In the lab, ScN (Fm-3m) shows a highest zone-centre phonon of 340.7 cm⁻¹ (film, spectroscopic ellipsometry). When rocksalt scandium(III) nitride in Fm-3m, cubic is calculated with LDA (remark: without LO-TO splitting), the top zone-centre optical mode is 322 cm⁻¹.
When Al4P3Sb in R3m is calculated with PET-OMAD-S (machine-learned potential) (remark: without LO-TO splitting), the top zone-centre optical mode is 434 cm⁻¹.
When ordered Ba0.8Ca0.2O in I4/mmm, tetragonal is calculated with SevenNet-0 (machine-learned potential) (remark: without LO-TO splitting), the top zone-centre optical mode is 432 cm⁻¹.
We ran PBE on InGaPAs in Pmm2 (-0.5% biaxial strain in the (100) plane) (remark: without LO-TO splitting) and found that its top zone-centre optical mode is 309 cm⁻¹.
When rocksalt lutetium monotelluride in Fm-3m, cubic is calculated with revPBE (remark: without LO-TO splitting), the top zone-centre optical mode is 139 cm⁻¹.
We ran PBEsol on CsCl-type LiHg in Pm-3m, cubic (uniaxially strained by -1.5% along [110]) (remark: without LO-TO splitting) and found that its top zone-centre optical mode is 285 cm⁻¹.
We ran PET-MAD-S 1.6 (machine-learned potential) on tungsten mononitride (WN) in P63mc, hexagonal (biaxially strained by -2.4% in the (0001) plane) (remark: without LO-TO splitting) and found that its top zone-centre optical mode is 712 cm⁻¹.
When BaMg2Bi2 in P-3m1, trigonal (biaxially strained by +1.5% in the (0001) plane) is calculated with PBE (remark: without LO-TO splitting), the top zone-centre optical mode is 218 cm⁻¹.
We ran MACE-MPA-0 (machine-learned potential) on Ba2TiNbO6 in P4/mmm (at 7.5 GPa) (remark: without LO-TO splitting) and found that its top zone-centre optical mode is 525 cm⁻¹.
We ran PBEsol+D3(BJ) on MgBeSe2 in P63mc (remark: doubtful; without LO-TO splitting) and found that its top zone-centre optical mode is 589 cm⁻¹.
When ordered AlP0.5Sb0.5 in R3m, rhombohedral (biaxially strained by +2% in the (0001) plane) is calculated with PET-OMat-S (machine-learned potential) (remark: without LO-TO splitting), the top zone-centre optical mode is 401 cm⁻¹.
We ran r2SCAN on silver cobaltite (AgCoO2) in R-3m, rhombohedral (under +4.5% shear between [0001] and [11-20]) (remark: without LO-TO splitting) and found that its top zone-centre optical mode is 663 cm⁻¹.